First-principles data

crystal; symmetry; case; method; remark; highest zone-center phonon [cm⁻¹]; experiment
BaB6 (barium boride); Pm-3m; -; revPBE+D3(BJ); without LO-TO splitting; 1162; -
Sb2Te3; -; sheet; DFT-PBE; without LO-TO splitting; 169; -
HgSO4 (mercury(II) sulfate); F-43m; -; PBE+D3(BJ); without LO-TO splitting; 1066; -
Ge1 Ir1 Pd1 Si1; Pm; -; PET-OMat-S (machine-learned potential); without LO-TO splitting; 376; -
gallium(III) antimonide-I; -; (001)-plane biaxial strain: +1.5%; PW91; without LO-TO splitting; 209; unstrained GaSb (zinc blende, F-43m): highest zone-centre phonon 225.6 cm⁻¹ (Raman scattering)
Al1 B3 P4; P-43m; +1.5% strain along [111], no Poisson relaxation; DFT-PBEsol; without LO-TO splitting; 690; -
Ge1 Si3; P3m1; -; PET-OMat-S (machine-learned potential); without LO-TO splitting; 483; Si0.75Ge0.25 (diamond-type random alloy, Fd-3m): highest zone-centre phonon 502 cm⁻¹ (film, 300 K, Raman scattering)
Hg1 Te2 Zn1; R3m; -; Stillinger-Weber (force field); without LO-TO splitting; 266; -
α-NiS; P63/mmc; +2.4% shear strain between [11-20] and [1-100]; CHGNet 0.3.0 (machine-learned potential); without LO-TO splitting; 160; unstrained NiS (R3m): highest zone-centre phonon 370 cm⁻¹ (Raman)
Cs2SiF6 (cesium silicofluoride); Fm-3m; external pressure of 2.5 GPa; CHGNet 0.3.0 (machine-learned potential); without LO-TO splitting; 655; Cs2SiF6 (Fm-3m) at ambient pressure: highest zone-centre phonon 723 cm⁻¹ (powder, infrared absorption in Nujol mull)
O6 Sn1 Sr2 Ti1; I4/m; -; DFT-PBEsol; without LO-TO splitting; 784; -
1T-platinum(IV) selenide; -; (0001)-plane biaxial strain: -3%; optB88-vdW; "doubtful: it relaxed to a cell whose proportions differ from the given one's by over 8%; without LO-TO splitting"; 223; -
O6 Pb1 Sr1 Ti2; Fm-3m; with the lattice vectors of BaSrTi2O6; MACE-MPA-0 (machine-learned potential); without LO-TO splitting; 752; -
S2 Se3 Te3 Zr4; P3m1; -; r²SCAN+rVV10; without LO-TO splitting; 315; -
Ca2 N3 V1; C2/c; +2.25% biaxial strain in (001), no Poisson relaxation; DFT-PBEsol; without LO-TO splitting; 903; -
CsCl-type LaZn; Pm-3m; (111)-plane biaxial strain: -1%; DFT (LDA); without LO-TO splitting; 124; -